Calculated properties

At the GGA-PBEsol level, MoTaW2 (P4/mmm) shows a density of 16.73 g/cm³, a mean distance to the nearest neighbour of 2.749 Å, a lattice constant a of 4.488 Å, a lattice constant c of 3.177 Å and a mean distance from the Mo site to its 8 nearest neighbours of 2.749 Å.

According to GW (G0W0 from PBE), K₂Pt (Fm-3m) has a computed band gap of 2.4 eV.

At the rSCAN level, Al₂BAs₃ (P3m1) (under +3.6% shear between [1-100] and [0001]) shows a computed band gap of 0.6 eV.

According to r2SCAN meta-GGA, B2 RuAl (Pm-3m) has a density of states within about 0.2 eV of the Fermi level of 0.758 states/eV per atom, a mean Fermi velocity of 5.806 10⁵ m/s, a Drude plasma energy (mean over directions) of 8.025 eV and a resistivity times mean free path, ρλ (mean over directions) of 5.553 10⁻¹⁶ Ω m².

According to r2SCAN meta-GGA, PtS (P4₂/mmc) (uniaxial strain ∥ [001]: +3%, transverse dimensions constant) has a mean distance to the nearest neighbour of 2.352 Å, a shortest distance from S to its first shell of neighbours of 2.352 Å and a longest distance from S to its first shell of neighbours of 2.352 Å.

According to r2SCAN meta-GGA, GeSiO₄ (I-4) has a volume of 15 Å³ per atom.

At the rSCAN level, cubic AlP (pressure: 6 GPa) shows an electron effective mass of 0.31 electron masses.

According to r2SCAN meta-GGA, GaBAs₂ (R3m) (ε_biax = +0.8% in the (0001) plane) has a volume of 18 Å³ per atom.

According to r2SCAN meta-GGA, alpha-Pt₂Si (under +2.25% shear between [100] and [001]) has a lowest optical phonon at the zone centre (negative if imaginary) of 137.1 cm⁻¹.

At the GGA-PBE level, NaCl-type LaTe shows an elastic constant C44 of 8.50 GPa and a Poisson's ratio (Hill average) of 0.326.

At the DFT-LDA level, alpha-cristobalite SiO₂ (P4₁2₁2) (pressure: 3 GPa) shows a volume of 12 Å³ per atom. In the lab, SiO2 (P41212) at ambient pressure shows a volume of 14.27 Å³/atom (296 K, diffraction).

At the AM05 level, B₃N₂P (I-4m2) shows a lowest optical phonon at the zone centre (negative if imaginary) of 348.4 cm⁻¹, a mean electronic relative permittivity of 8.119 and a long-wavelength refractive index (mean over directions) of 2.849.